Computed values

Formula & Symmetry & System & Functional & Theoretical smallest direct gap [eV] & measured \\
\hline
wittichenite BiCu3S3 & - & at the r²SCAN equilibrium geometry & HSE06 & 1.86 & BiCu3S3 (P212121): smallest direct gap = 1.18 eV (film, 80 K, optical absorption onset) \\
LiBa4Ga5Se12 & P-421c & - & AM05 & 1.88 & - \\
inyoite (CaB3O3(OH)5·4H2O) & - & - & r2SCANh & 6.58 & - \\
Zn2P2S6 (zinc phosphorus trisulfide) & C2/m & at the r2SCAN+rVV10 geometry & LC-ωPBE & 8.57 & - \\
zinc-blende beryllium sulfide & F-43m & - & LDA & 5.46 & - \\
rhombohedral bismuth telluride & - & at the r2SCAN+rVV10 geometry & HSE06 & 0.86 & smallest direct gap = 0.18 eV \\
zinc-blende indium phosphide & F-43m & at the r2SCAN+rVV10 geometry & G0W0 from r2SCAN, plus r2SCAN's shift by spin-orbit coupling & 1.42 & band gap = 1.35 eV (sphalerite, at Γ) \\
TeCl4 & C2/c & - & MS2 & 3.36 & - \\